[MACE-MPA-0 (machine-learned potential)] NbRu5Ti4 (P4/m): lowest optical phonon at the zone centre (negative if imaginary) = 118.1 cm⁻¹
[r²SCAN] rocksalt zirconium nitride (Fm-3m): density of states within about 0.4 eV of the Fermi level = 0.322 states/eV per atom, shear modulus (Hill average) = 159.6 GPa, Young's modulus (Hill average) = 398.6 GPa, elastic constant C11 = 568.9 GPa, elastic constant C12 = 112.4 GPa, elastic constant C44 = 125.2 GPa; vs observed: shear modulus = 160 GPa, Young's modulus = 510 GPa (fcc), C11 = 471 GPa (rock salt), C12 = 88 GPa (295 K, neutron scattering), C44 = 138 GPa (rock salt)
[rigid-ion Morse (force field)] cubic strontium titanate (Pm-3m): shear modulus (Hill average) = 96.35 GPa, Young's modulus (Hill average) = 242.9 GPa, elastic constant C11 = 255.2 GPa, elastic constant C12 = 126.0 GPa, elastic constant C44 = 125.9 GPa; vs observed: shear modulus = 117 GPa (perovskite, isotropic aggregate value), Young's modulus = 285 GPa, C11 = 311.6 GPa (cubic perovskite, single crystal, 295 K, resonant ultrasound spectroscopy), C12 = 103 GPa (cubic, single crystal, 298 K, adiabatic), C44 = 123.6 GPa (cubic, single crystal)
[PBE] S3SeSn2, neutral S-on-Se antisite in a sheet, simulation box of 36 atoms: height between the outermost atoms = 3.294 Å, mean outward shift of the defect site's first shell of neighbours = -0.002 Å, largest shift of a host atom = 0.033 Å
[BLYP] BeSnP2 (I-42d), (110) surface, 5.7 Å film: calculated smallest direct gap = 0.625 eV
[PBE] AuAg3, (0001) film, about 9 Å thick, with Pt for the outermost Ag (remark: doubtful): density of states within about 0.2 eV of the Fermi level = 0.389 states/eV per atom
[r²SCAN+rVV10] Hf2N5TiZr2 (R3m), Sn substitutional on Hf (site 2 of 2), sublattice concentration 1/8: density of states within about 0.4 eV of the Fermi level = 0.329 states/eV per atom
[r²SCAN+rVV10] BiSb3SeTe5 (Cm), 2D sheet, N = 3 layers (remark: doubtful): ionization energy = 4.55 eV
[PBEsol] calcium hydride fluoride (F-43m), La substitutional on Ca, sublattice concentration 1/8: net spin moment of the cell = 0.999 μB, largest spin moment on one atom = 0.240 μB
[PBEsol] WC-type vanadium carbide, (11-20) surface, 7.0-Å-thick slab: surface energy = 2.79 J/m2; vs observed: VC (Fm-3m): mean surface energy = 1.35 J/m²
[PBEsol] A15 Nb3Al (Pm-3n), W substituting for Nb, 1 in 24: substitution energy = 0.26 eV
[PBE] PbSnTe3 (R3m), (11-20) surface, 4.3-Å-thick slab: electron affinity = 4.71 eV
[PBEsol] Ga2Al2N3Sb (Pm), neutral Ga vacancy (next to 1 N), 32-atom cell: density of states within about 0.4 eV of the Fermi level = 0.193 states/eV per atom
[r²SCAN] BaTe6Zr (Amm2): density of states within about 0.2 eV of the Fermi level = 0.352 states/eV per atom
[r²SCAN] Na6S2Se2Zn (Cmc21): hole mass (harmonic mean over directions) = 0.749 m_e, energy of mixing from Na6ZnSe4 and Na6ZnS4 in the P63mc structure = 1.313 meV/atom
[PET-MAD-S 1.6 (machine-learned potential)] niobium carbide (F-43m), (110) surface, 5.1-Å-thick slab: surface energy = 2.20 J/m2; vs observed: NbC (Fm-3m): mean surface energy = 2.35 J/m²
[PW91] hcp cobalt (P63/mmc), (0001) surface, 14.1-Å-thick slab: net moment = 1.58 μB/atom
[SevenNet-l3i5 (machine-learned potential)] Al3As4In2Sb (Cm), Si substitutional on As (site 4 of 4), sublattice concentration 1/12: substitution energy = 1.62 eV
[PBE] gold(III) oxide (Fdd2), neutral O vacancy (3-fold site), simulation box of 30 atoms: mean outward shift of the defect site's first shell of neighbours = -0.082 Å, largest shift of a host atom = 0.806 Å
[r²SCAN] Cs2HgF4 (I4/mmm), S substituting for F (next to 1 Hg), under -1.5% of biaxial strain in the (001) plane (on the ordered crystal's own axes), 1 in 20 (remark: doubtful: it includes the strain energy of another functional's geometry): substitution energy = 4.75 eV
[r²SCAN] chalcopyrite CuAlS2 (I-42d), (110) surface, 9.4 Å film: calculated band gap = 1.72 eV; vs observed: bulk CuAlS2 (I-42d): band gap = 3.45 eV
[PBEsol] TiAu4 (C2/m) (remark: doubtful): density of states within about 0.4 eV of the Fermi level = 0.514 states/eV per atom
[PBE+D3(BJ)] lithium iodide (P63mc), (10-10) surface, 4.0-Å-thick slab: electron affinity = 1.80 eV; vs observed: LiI (Fm-3m): electron affinity = 1.4 eV
[SevenNet-0+D3(BJ) (machine-learned potential)] In8NO11 (P1), middle impurity pair (remark: doubtful: the cells may differ in a second way, such as a distortion that only some of them made, so their differences needn't come from the stated change): interaction energy of the pair (negative for attraction) = 0.535 eV